First-principles data

SevenNet-l3i5 (machine-learned potential) predicts that orthorhombic Co4Mo5TiSi6 [Amm2, orthorhombic] has an atomic volume of 13.2 Å³/atom.

GGA-PBE gives Ni3Al5 [C2/m] (remark: doubtful: it includes the strain energy of another functional's geometry) a formation enthalpy of -0.33 eV per atom.

GGA-PBEsol predicts that neutral V_Ga (next to 2 As and 2 Sb) in orthorhombic AlGa2AsSb2 [Imm2, orthorhombic] (30-atom cell, from the pure elements) has an E_form of 2.31 eV.

LAK predicts that La6PbSn [P4/mmm] has a DOS near EF (about ±0.4 eV) of 1.194 states/eV per atom.

GGA-PBE gives WC-type NbN [P-6m2] (remark: doubtful: it includes the strain energy of another functional's geometry) a formation enthalpy of -1.23 eV per atom. Experimentally, NbN (phase not stated) has a formation enthalpy of -59 kcal/mol (298 K).

GGA-PBE predicts that orthorhombic Zn3MgKAsO3 [Amm2, orthorhombic] has an average electron effective mass of 0.08 m₀.

DFT-LDA gives a (110)-oriented surface of cubic indium nitride (8.8 Å film) an electron affinity of 4.94 eV. Experimentally, InN (P63mc) has an electron affinity of 5.8 eV.

r2SCAN+rVV10 predicts that monoclinic PtSnS2Se2 [C2/m, monoclinic] (remark: doubtful: it includes the strain energy of another functional's geometry) has a formation enthalpy of -0.48 eV per atom.

GGA-PBE gives a (001)-oriented surface of orthorhombic Ti2ZrN3 [Immm, orthorhombic] (4.6 Å film) a surface energy per unit area of 2.86 J/m2.

DFT-LDA predicts that monoclinic InScYN3 [P2/m, monoclinic] has a calculated VBM–CBM gap of 1.02 eV.

r2SCAN meta-GGA gives monoclinic Sn3Si5C4 [Pm, monoclinic] a formation enthalpy of 0.61 eV per atom.

DFT-LDA predicts that an isolated sheet of monoclinic MnP2SnS6 [C2, monoclinic] (1 layer) (remark: doubtful: it includes the strain energy of another functional's geometry) has a formation enthalpy of -0.33 eV per atom.

r2SCAN meta-GGA gives Ti3Mo3C2P4 [P-3m1] a DOS near EF (about ±0.4 eV) of 0.398 states/eV per atom.

r2SCAN+rVV10 predicts that Pb3Si2C [I-4m2] has an atomic volume of 25.7 Å³/atom.

MS2 predicts that neutral V_C (next to 3 Hf and 3 Zr) in rhombohedral Zr2Hf2C3N [R-3m, rhombohedral] (32-atom cell) has a DOS near EF (about ±0.4 eV) of 0.206 states/eV per atom.

GGA-PBEsol gives a (100)-oriented surface of orthorhombic LiSbF2Br2 [Pmn2_1, orthorhombic] (7.8 Å film) a surface energy per unit area of 0.09 J/m2.

GGA-PBE gives Ti_Ta in hexagonal MoTaN2 [P-6m2, hexagonal] (1 in 9) (remark: doubtful: it includes the strain energy of another functional's geometry) an energy of substitution of -1.58 eV.

revTPSS gives neutral In_Te (next to 2 Bi and 1 In) in a sheet of In2BiSbTe6 (20-atom cell) (remark: doubtful) a workfunction of 4.17 eV.

r2SCAN meta-GGA predicts that a sheet of Hf2ZrSe3S2Te has a VBM depth below vacuum of 5.45 eV.

GGA-PBEsol predicts that O_C in trigonal Nb2HfCN2 [P-3m1, trigonal] (1 in 4) has an energy of substitution of -2.61 eV.

GGA-PBE predicts that triclinic V2TiHfO8 [P1, triclinic] has a magnetic moment of 0.17 μ_B/atom.

GGA-PBEsol gives IrNiCu [P3m1] a DOS near EF (about ±0.4 eV) of 1.210 states/eV per atom, a spin polarization near the Fermi level of -17.57 % and a largest atomic spin magnetic moment of 0.465 μB.

SCAN predicts that a (11-20)-oriented surface of rhombohedral InLiAsCl [R3m, rhombohedral] (6.3 Å film) (remark: doubtful: it includes the strain energy of another functional's geometry) has a surface energy per unit area of 0.47 J/m2.

GGA-PBEsol predicts that PtSn4 [Ccce] has a unit cell dimension a of 6.416 angstrom, a length of lattice vector b of 11.34 angstrom, a c of 6.410 angstrom, a crystallographic density Dx of 9.541 g/cc, an average nearest-neighbour interatomic distance of 2.784 angstrom and a minimum distance between any two atoms of 2.784 angstrom. Experimentally, it has a = 6.404, b = 11.309, c = 6.365 Å (single crystal, 100 K, single-crystal X-ray diffraction, on the paper's own axes).

r2SCAN meta-GGA predicts that tetragonal NiLaBN [P4/nmm, tetragonal] has a DOS near EF (about ±0.4 eV) of 0.403 states/eV per atom.

PBE0 predicts that Nb_Ti in orthorhombic BaTiO3 (barium titanate) [Pmm2, orthorhombic] (under -1% of biaxial strain in the (100) plane, 25% Nb) (remark: doubtful) has a net spin magnetisation per cell of 0.250 μB and a largest atomic spin magnetic moment of 0.050 μB.

DFT-LDA predicts that the (11-20) surface of Li4SSe [R-3m] (6.2 Å film) has a VBM depth below vacuum of 5.46 eV.

PET-OMAD-S (machine-learned potential) gives a (11-20)-oriented surface of nickeline (nickel arsenide) (3.6 Å film) a surface energy per unit area of 0.80 J/m2.

GGA-PBE predicts that a sheet of Hf2TiSnS8 [Pm] (1 layer) has a VBM depth below vacuum of 6.59 eV.

RPBE predicts that N_O in alpha-cristobalite germanium dioxide (1 in 16) (remark: doubtful: it includes the strain energy of another functional's geometry) has an energy of substitution of 4.51 eV.

GGA-PBEsol gives a (010)-oriented surface of orthorhombic In3PAsSb [Imm2, orthorhombic] (8.7 Å film) an electron affinity of 4.04 eV.

PW91 gives a thin (111)-oriented layer of Mo (molybdenum) (about 13 Å thick, with Nb for the outermost Mo) a workfunction of 3.54 eV.